Computed values

Crystal	Space group	Case	Functional	Remark	Result	measured
TiNbMoAl	P4mm	-	BLYP	-	atomic volume 17.1 Å³ per atom	-
In$_{2}$Fe	Fmmm	-	v2-sregTM	not the ground state	DOS within ~0.4 eV of E$_{F}$ 0.588 states/eV per atom; maximum spin magnetic moment on a single atom 2.084 μ_B	-
CdLiCsF$_{6}$	P312	-	HSE06	without LO-TO splitting	highest-frequency Γ mode without LO–TO splitting 449 cm⁻¹	-
MgTiNiCu	F-43m	-	MACE-MPA-0 (machine-learned potential)	-	bulk modulus K 106 GPa	-
LaGa2	Fd-3m	-	r2SCAN	-	λ$_{ep}$ 0.994; electron mean free path at 300 K 2.943 nm	-
iridium monoboride (IrB)	P4/nmm	-	WC	-	DOS within ~0.2 eV of E$_{F}$ 0.326 states/eV per atom; mean magnitude of the group velocity on the Fermi surface 5.276 10⁵ m/s	-
EuSb₂O₄I	P4/mmm	-	PBEsol	without LO-TO splitting	highest-frequency Γ mode without LO–TO splitting 454 cm⁻¹	-
Hg2CuSbS4	I-42m	-	HSE06	doubtful	effective mass of electrons 0.55 m₀	-
ZnSiO3	Amm2	-	revTPSS	-	atomic volume 13.2 Å³ per atom	ZnSiO3 (C2/c): volume 11.05 Å³/atom (diffraction)
Bi$_{2}$Sb$_{2}$S$_{2}$TeSe$_{3}$	Cm	-	optB86b-vdW	doubtful: it includes the strain energy of another functional's geometry	mixing energy relative to BiSbSTe$_{2}$ and BiSbSSe$_{2}$ in the Cm structure -5.834 meV per atom	-
LiY$_{2}$Sb$_{4}$	P$\bar{4}$m2	cell parameters taken from Y$_{2}$ZnSb$_{4}$	PBEsol	-	resistivity ρ at 300 K 23.1 μΩ·cm	-
AlMoB$_{4}$	P6/mmm	-	PBEsol	-	bulk modulus K 240 GPa	-
NbCuCo4	F-43m	-	r2SCAN	-	total magnetic moment per atom 0.93 μB per atom	-
Bi$_{3}$SbO$_{8}$	P$\bar{1}$	-	PBEsol	-	E$_{form}$ -1.24 eV per atom	-
Cd$_{2}$Mg$_{2}$TeS$_{3}$	Pm	-	PBEsol	doubtful: it relaxed to a cell whose proportions differ from the given one's by over 8%	E$_{form}$ -0.84 eV per atom	-
M'-yttrium orthotantalate	-	under biaxial strain of +1% in the (100) plane	PBEsol	-	elastic strain energy 2.036 meV per atom; mean in-plane stress σ$_{∥}$ (positive = tensile) 2.653 GPa	-